Crystal, Symmetry, System, Theory, Remark, Result, measured
AlN, -, +0.5% equibiaxial strain in (10-10), PBEsol, -, lattice constant c 5.014 Å; density 3.226 g/cm³; mean distance to the nearest neighbour 1.895 Å; shortest distance from N to its first shell of neighbours 1.895 Å; longest distance from N to its first shell of neighbours 1.910 Å; strain normal to the (10-10) plane -0.319 %, "unstrained AlN (P63mc): a = 3.111, c = 4.978 Å; unstrained AlN (wurtzite, P63mc): density 3230 kg/m³ (300 K)"
HfTiN2, "R-3m, #166", -, r2SCAN, doubtful, lattice constant c 15.11 Å; mean distance from the Hf site to its 6 nearest neighbours 2.213 Å, -
Al3PAs2, "P3m1, #156", -1% equibiaxial strain in (10-10), PBEsol, -, lattice constant c 9.628 Å; density 3.318 g/cm³; mean distance to the nearest neighbour 2.402 Å; shortest distance from Al to its first shell of neighbours 2.360 Å; longest distance from Al to its first shell of neighbours 2.444 Å; strain normal to the (10-10) plane 0.710 %, -
α-B, -, -0.8% equibiaxial strain in (10-10), PBEsol, -, lattice constant c 12.40 Å; density 2.541 g/cm³; mean distance to the nearest neighbour 1.713 Å; shortest distance from B to its first shell of neighbours 1.655 Å; longest distance from B to its first shell of neighbours 1.992 Å; strain normal to the (10-10) plane 0.272 %, "unstrained B (alpha-rhombohedral, R-3m): a = 4.907, c = 12.559 Å; unstrained B (β-rhombohedral, R-3m): density 2.34 g/cm³"
Al2BP3, "I-4m2, #119", +0.5% uniaxial deformation along [100], PBEsol, -, lattice constant c 15.98 Å; density 2.524 g/cm³; mean distance to the nearest neighbour 2.202 Å; shortest distance from B to its first shell of neighbours 2.088 Å; longest distance from B to its first shell of neighbours 2.095 Å; mean transverse strain -0.103 %, -
3R-CaSi2, "R-3m, #166", +2.4% uniaxial deformation along [1-100], PBEsol, -, lattice constant c 15.61 Å; density 2.403 g/cm³; mean distance to the nearest neighbour 2.630 Å; shortest distance from Si to its first shell of neighbours 2.413 Å; longest distance from Si to its first shell of neighbours 2.432 Å; mean transverse strain -0.513 %, "unstrained CaSi2 (3-layer polytype, R-3m): a = 3.825, c = 15.882 Å (powder X-ray diffraction); unstrained CaSi2 (C12, R-3m): density 2.5 g/cm³"
nitratine (NaNO3), R-3c, -, r2SCAN, doubtful, lattice constant c 16.24 Å; shortest distance from Na to its first shell of neighbours 2.365 Å; longest distance from Na to its first shell of neighbours 2.365 Å, "a = 5.07, c = 16.81 Å (calcite type, single crystal, Laue X-ray diffraction)"
BN, "P-6m2, #187", -2% equibiaxial strain in (0001), rev-vdW-DF2, doubtful, lattice constant c 6.515 Å, "unstrained BN (α-BN, graphite type, P-6m2): a = 2.504, c = 6.674 Å"
hexagonal diamond Si, "P6_3/mmc, #194", +1.5% equibiaxial strain in (10-10), r2SCAN, -, lattice constant c 6.431 Å; density 2.265 g/cm³; mean distance to the nearest neighbour 2.356 Å; shortest distance from Si to its first shell of neighbours 2.356 Å; longest distance from Si to its first shell of neighbours 2.398 Å; strain normal to the (10-10) plane -0.630 %, "unstrained Si (diamond type, Fd-3m): density 2.33 g/cm³; unstrained Si (δ-Si, α-La type, P63/mmc): a = 3.8, c = 6.28 Å (decompressed from β-Si)"
BeZnS2, "P-4m2, #115", -3.6% uniaxial deformation along [100], PBEsol, -, lattice constant c 5.246 Å; density 3.530 g/cm³; mean distance to the nearest neighbour 2.152 Å; shortest distance from Zn to its first shell of neighbours 2.285 Å; longest distance from Zn to its first shell of neighbours 2.292 Å; mean transverse strain 0.908 %, -
LiC, "Immm, #71", pressure: 4 GPa, r2SCAN, doubtful, lattice constant c 5.173 Å, "LiC (Immm): a = 3.656, b = 4.834, c = 5.442 Å (single crystal, powder X-ray diffraction, on the paper's own axes)"
SiGe, "P-6m2, #187", -3.6% equibiaxial strain in (10-10), r2SCAN, -, lattice constant c 6.218 Å; density 4.153 g/cm³; mean distance to the nearest neighbour 2.327 Å; shortest distance from Si to its first shell of neighbours 2.305 Å; longest distance from Si to its first shell of neighbours 2.379 Å; strain normal to the (10-10) plane 1.705 %, -
WC-type NbN, -, -1% uniaxial deformation along [11-20], PBEsol, -, lattice constant c 2.860 Å; density 8.377 g/cm³; mean distance to the nearest neighbour 2.210 Å; shortest distance from Nb to its first shell of neighbours 2.210 Å; longest distance from Nb to its first shell of neighbours 2.219 Å; mean transverse strain 0.227 %, "unstrained NbN (WC type, P-6m2): a = 2.95, c = 2.772 Å (N-deficient, NbN0.80-NbN0.90); unstrained NbN (phase not stated): density 8470 kg/m³"
GeSiC2, P-4m2, +1% biaxial strain in the (100) plane, PBEsol, -, lattice constant c 4.497 Å; density 4.595 g/cm³; mean distance to the nearest neighbour 1.922 Å; shortest distance from Ge to its first shell of neighbours 1.973 Å; longest distance from Ge to its first shell of neighbours 1.982 Å; strain normal to the (100) plane -0.316 %, -
GaAl3N4, "I-42m, #121", -3% equibiaxial strain in (100), PBEsol, -, lattice constant c 8.546 Å; density 4.136 g/cm³; mean distance to the nearest neighbour 1.882 Å; shortest distance from N to its first shell of neighbours 1.873 Å; longest distance from N to its first shell of neighbours 1.935 Å; strain normal to the (100) plane 3.081 %, -
tetragonal PbTiO3, P4mm, at 20 GPa, PBEsol, doubtful, lattice constant c 3.822 Å, "PbTiO3 (tetragonal perovskite, P4mm) at ambient pressure: a = 3.899, c = 4.153 Å"